## LiNa4I5 (space group Immm, orthorhombic), (100) surface, 6.7 Å film
optB88-vdW results
electron affinity χ: 2.25 eV

## Al3Pd2La (space group P6/mmm, hexagonal), neutral Pd on the Al site, 36-atom cell, from the pure elements
DFT (r2SCAN) results
defect formation enthalpy ΔH_f: 0.07 eV

## SrPb3O4 (space group Cmmm, orthorhombic)
hybrid DFT (HSE06) results
polycrystalline shear modulus in the Voigt-Reuss-Hill approximation: 44.90 GPa
Young's modulus (Voigt–Reuss–Hill average): 116.6 GPa
Voigt-Reuss-Hill Poisson ratio ν_VRH: 0.298
longitudinal sound velocity v_l (polycrystalline): 4.137 km s⁻¹
speed of sound (shear waves, polycrystal): 2.217 km s⁻¹
θ_D from the mean sound velocity: 283.6 K

## BaSrPtZn (space group R3m), (11-20) surface, 4.4 Å film
hybrid DFT (HSE06) results
remark: doubtful: it includes the strain energy of another functional's geometry
surface energy: 0.45 J/m^2

## Ni2RhIr (space group I-4m2, tetragonal), Pd-for-Rh substitution, 1 in 9
BEEF-vdW results
remark: doubtful: it includes the strain energy of another functional's geometry
ΔE_sub: 0.49 eV

## D019 Co3Pt (space group P63/mmc), (0001) surface, 8.2 Å film
DFT-PBEsol results
remark: doubtful
density of states within about 0.2 eV of the Fermi energy: 0.850 states/eV per atom
spin polarisation of the electronic states near the Fermi level: -62.26 %

## HgCdSeTe (space group R3m, rhombohedral), (11-20) surface, 8.9 Å film
BEEF-vdW results
remark: doubtful: it includes the strain energy of another functional's geometry
surface energy: 0.18 J/m^2

## SrCu2GeSe4 (space group Ama2), Bi substituting for Ge, 1 in 4
SG4 results
ΔE_sub: 1.00 eV

## post-perovskite magnesium metagermanate, In-for-Ge substitution, 8.33% In
DFT-PBEsol results
net spin magnetic moment per cell: 0.967 μB
maximum local spin moment: 0.074 μB

## SiC (silicon carbide) (space group P3m1, trigonal), O-for-C substitution (site 1 of 5), 1 in 35
DD-PBE0 results
remark: doubtful
theoretical HOMO-LUMO gap: 0.840 eV

## Ni3In4 (space group C2/m), (001) surface, 9.8 Å film
DFT (r2SCAN) results
work function φ: 4.23 eV

## RhU2C2 (space group I4/mmm, tetragonal)
DFT-PBEsol results
theoretical band gap: 0.00 eV
experiment: band gap 0 eV (a metal, no gap)